Q: What does PET-MAD-S 1.6 (machine-learned potential) give for Ti2Sn (P6_3/mmc, #194) (at a pressure of 8 GPa)?
A: The volume is 17.1 Å³ per atom.
As measured, Ti2Sn (P63/mmc) at ambient pressure has a volume of 17.81 Å³/atom (diffraction).

Task: estimate the PBEsol0 result for In5GaP5As (P3m1, #156) ((11-20) in-plane biaxial strain of -1%).
Answer: computed smallest direct gap 1.530 eV

Q: What does HISS give for YNiB2 (Amm2, #38) (at a pressure of 6 GPa)?
A: The density of states within about 0.2 eV of the Fermi level is 0.327 states/eV per atom and the mean Fermi velocity is 4.241 10⁵ m/s.

Task: estimate the DFT-r2SCAN result for OsSbS (P2_1/c, #14).
Answer: density 10.20 g/cm³, mean distance to the nearest neighbour 2.428 Å, lattice constant a 6.242 Å, lattice constant b 6.168 Å, lattice constant c 6.256 Å and β of the conventional cell 111.5 °
Measurements on it find a density of 10.35 g/cm³ (arsenopyrite type, 298 K, X-ray density).

Q: What does DFT-PBEsol give for TiPdS2 (R-3m, #166)?
A: The elastic Debye temperature is 325.9 K.

Q: What does DFT-PBEsol give for CuAg4Sn (C2/m, #12)?
A: The energy of formation is 0.03 eV per atom.

Q: What does DFT-PBEsol give for TlZnInI2Br4 (C2, #5)?
A: The mean electron mass is 0.83 electron masses.

Q: What does DFT-r2SCAN give for Ti2Bi (I4/mmm) (+3% biaxial strain in the (100) plane)?
A: The volume is 20.8 Å³ per atom.

Task: estimate the SOGGA result for Y2ZnIn (P4/mmm, #123).
Answer: density of states within about 0.4 eV of the Fermi level 0.673 states/eV per atom

Q: What does DFT-r2SCAN give for RbCu3SSe (P3m1, #156)?
A: The density is 4.111 g/cm³, the mean distance to the nearest neighbour is 2.393 Å, the lattice constant a is 5.242 Å, the lattice constant c is 6.571 Å and the mean distance from the Rb site to its 6 nearest neighbours is 3.449 Å.

Task: estimate the DFT-PBEsol result for CaCuPtSi2 (I-4m2).
Answer: lowest optical phonon at the zone centre (negative if imaginary) 95.69 cm⁻¹

Q: What does PBE0-1/3 give for SnGe3SeTe3 (R3m, #160)?
A: The computed band gap is 1.11 eV.